Mn2Sc2O7 (Fd-3m): theory against experiment

### Curie-Weiss temperature
| source | value | notes |
|---|---|---|
| r2SCAN+U | 88 K | calculated |
| experiment | 77 K | - |

### Lattice constant a
| source | value | notes |
|---|---|---|
| r²SCAN | 9.576 Å | calculated |
| PBE+U | 9.702 Å | calculated |
| HSE | 9.552 Å | calculated |
| experiment | 9.597 Å | powder X-ray diffraction |
| experiment | 9.586 Å | - |